Calculated properties

Formula & Space group & Case & Method & Remark & Result & lab value \\
\hline
double perovskite Cs2NaScBr6 & Fm-3m & - & HSE06 & - & calculated VBM–CBM gap 4.59 eV & - \\
rhombohedral SrPtAuIn & R3m, no. 160 & - & PBEsol & - & wavenumber of the lowest-lying optical phonon at the Brillouin zone centre (negative if imaginary) 63.51 1/cm; phonon-limited basal-plane resistivity at room temperature 11.65 micro-ohm cm; c-axis electron-phonon resistivity at room temperature 48.34 micro-ohm cm; electron-phonon interaction constant lambda 0.441; electronic MFP λ$_e$ (T = 300 K) 8.707 nm & - \\
orthorhombic ordered Mg$_{0.8}$Zn$_{0.2}$O & Immm, no. 71 & - & PBEsol & without LO-TO splitting & top zone-centre optical mode 609 1/cm & - \\
tetragonal GaAlPBi & P-4m2, no. 115 & - & PBE0-1/3 & - & calculated VBM–CBM gap 1.40 eV & - \\
triclinic Ge$_4$RuP$_4$ & P1, no. 1 & - & LDA & - & hole effective mass (harmonic mean over directions) 1.104 m₀ & - \\
rhombohedral GaAlTe$_3$ & R3c, no. 161 & - & PBEsol & - & C44 12.70 GPa; ν$_H$ 0.360; longitudinal sound velocity v$_l$ (polycrystalline) 3.668 km/s; aggregate shear-wave velocity V$_S$ 1.716 km/s; Debye temperature (elastic) 192.1 K & - \\
monoclinic BiSI & P2$_1$/m, no. 11 & keeping the BiSBr lattice & r2SCAN+D3(BJ) & - & calculated smallest direct gap 2.047 eV & unstrained BiSI (Pnma): smallest direct gap 1.63 eV (room-temperature photoluminescence peak) \\
tetragonal In$_5$P$_2$As$_2$Sb & I-4m2, no. 119 & - & PET-OMAD-S (machine-learned potential) & - & bulk modulus B 55 GPa & - \\